Crystal	Space group	System	Theory	Result	measured
CrVO4-type GaPO4	Cmcm	with the lattice vectors of AlPO4	GGA-PBEsol	elastic Debye temperature 676.3 K	-
rhombohedral Pd8GdLa3Cd4	R-3m	-	GGA-PBEsol	density of states within about 0.4 eV of the Fermi level 0.532 states/eV per atom; spin polarisation near the Fermi level -8.75 %; largest spin moment on one atom 6.816 μB	-
hexagonal PtCo4Fe	P6/mmm	+3% [0001]/[11-20] shear strain	EAM (force field)	energy relative to the unstrained cell 1.055 meV/atom; shear stress 0.972 GPa	-
tetragonal PdRuHf2P2	P-4m2	-	r²SCAN	hole mass (harmonic mean over directions) 0.609 m_e; shear modulus (Hill average) 53.66 GPa; Young's modulus (Hill average) 145.5 GPa; elastic constant C11 256.8 GPa; elastic constant C12 109.9 GPa	-
Ga5Al3Te3Se5	P3m1	-	M06-SX	calculated band gap 1.24 eV	-
tetragonal IrCa2O4	I4/mmm	-	DFT-LDA	volume 12.2 Å³ per atom	IrCa2O4 (P-62m): volume = 11.70 Å³/atom (diffraction)
monoclinic Cu4Ag3Rh	P2/m	-	PET-OMAD-S (machine-learned potential)	volume 13.7 Å³ per atom	-
rhombohedral YMg2SbO6	R3	-	HSE	density 5.069 g/cm³; mean distance to the nearest neighbour 2.023 Å; lattice constant a 5.304 Å; lattice constant c 14.33 Å; mean distance from the Sb site to its 6 nearest neighbours 1.997 Å	-